{"compound": "Na2LiRhH6", "space_group": "Fm-3m", "method": "HSE06 hybrid DFT", "cell volume per atom [Å³/atom]": 9.4}
{"compound": "Sr₂AlInBi₄", "space_group": "Pmma", "method": "DFT (PBEsol)", "cell volume per atom [Å³/atom]": 29.2}
{"compound": "BaNiGa₂", "space_group": "R3̄m", "method": "SevenNet-0 (machine-learned potential)", "cell volume per atom [Å³/atom]": 23.4}
{"compound": "strontium metaniobate (SrNb₂O₆)", "space_group": "P3̄1m", "lab value": "SrNb2O6 (P21/c): volume 13.18 Å³/atom (diffraction)", "method": "vdW-DF3-opt1", "cell volume per atom [Å³/atom]": 14.2}
{"compound": "Al₂BNP₂", "space_group": "Cm", "method": "r2SCAN meta-GGA", "cell volume per atom [Å³/atom]": 13.9}
{"compound": "CuAgHfP₂", "space_group": "Cm", "method": "r2SCAN meta-GGA", "cell volume per atom [Å³/atom]": 17.2}
{"compound": "CrAu8Ag2", "space_group": "P-1", "method": "PET-OMat-S (machine-learned potential)", "remark": "not the ground state", "cell volume per atom [Å³/atom]": 17.6}
{"compound": "Ti₂SiN", "space_group": "R3̄m", "method": "DFT (PBEsol)", "cell volume per atom [Å³/atom]": 12.3}